DFT results

ZrTiSe₄ in P2/m was studied in LDA, where its volume equals 21.9 Å³/atom. In the lab, it shows a volume of 23.13 Å³/atom (diffraction). Ba₅Sr₃Ca₂Zn₂ in I4mm (ordered, space group I4mm, 53% unlike pairs) was studied in r2SCAN, where its volume equals 48.3 Å³/atom. Within AM05, Zr7Mo in P4/mmm is found to have a volume of 21.4 Å³/atom. Within HSE06+D3(BJ), Sn₄Ta₄TeSe₃ in I4mm is found to have a volume of 21.4 Å³/atom. Within r2SCAN+D3(BJ), HfSnPtS₆ in P3m1 is found to have a volume of 21.3 Å³/atom. Within HSE06, alpha-cristobalite germanium(IV) oxide is found to have a volume of 15.6 Å³/atom. In the lab, GeO2 (P42/mnm) shows a volume of 9.26 Å³/atom (diffraction). B₅AlP₅As in P3m1 (+3% strain applied along the [112̄0] axis) was studied in GFN1-xTB (tight binding), where its volume equals 13.9 Å³/atom. CaSnTeO₆ in P312 (+3% strain applied along the [11̄00] axis) was studied in MACE-MPA-0 (machine-learned potential), where its volume equals 14.1 Å³/atom. Within SOGGA11, L12 TiCo₃ in Pm3̄m (+1.6% strain applied along the [111] axis) is found to have a volume of 12.4 Å³/atom. As measured, unstrained TiCo3 (Pm-3m) has a volume of 11.38 Å³/atom (diffraction). Within LAK, CaPdAs in P6̄m2 is found to have a volume of 22.0 Å³/atom. Rh2O3(II)-type diiron trioxide (+1% strain applied along the [100] axis) was studied in PET-OMat-S (machine-learned potential), where its volume equals 10.3 Å³/atom. When unstrained Fe2O3 (R-3c) is measured, the volume is 10.06 Å³/atom (diffraction). Within SG4, MAX-phase Ta₂GaC (pressure: 4 GPa) is found to have a volume of 13.8 Å³/atom. Ga₃Al₂As₅ in I4̄m2 (-1% biaxial strain parallel to (001)) was studied in r2SCAN, where its volume equals 22.5 Å³/atom. Within PBEsol, Ga2Al2NAs3 in P3m1 is found to have a volume of 19.5 Å³/atom. Within PBEsol, BaTa₂S₆ in C2/m (-1% biaxial strain parallel to (100)) is found to have a volume of 25.9 Å³/atom. Al2B3N3P2 in R3m was studied in r2SCAN+rVV10, where its volume equals 10.2 Å³/atom. TiNbV₂N₄ in P4/mmm was studied in PBEsol, where its volume equals 9.3 Å³/atom. Cs₄RbKBi₂ in P6̄2m was studied in PBEsol, where its volume equals 52.3 Å³/atom. NiRhPdGa in F4̄3m (+1% biaxial strain parallel to (001)) was studied in PET-OMat-S (machine-learned potential), where its volume equals 13.6 Å³/atom. Ti₄N₃ in I4/mmm (pressure: 10 GPa) was studied in LDA, where its volume equals 10.0 Å³/atom. Within HSEsol, chromous sulfide (CrS) in P6₃/mmc (remark: not the ground state) is found to have a volume of 16.2 Å³/atom. As measured, it has a volume of 14.81 Å³/atom (diffraction). Within r2SCAN, Ge₄SSeTe₂ in Fmm2 is found to have a volume of 25.4 Å³/atom. Cu₂ZnGeSTe₃ in Aem2 was studied in PBEsol, where its volume equals 24.4 Å³/atom. Within GFN1-xTB (tight binding), In8As7Sb in P-4m2 (+3.6% biaxial strain in the (001) plane) is found to have a volume of 29.2 Å³/atom.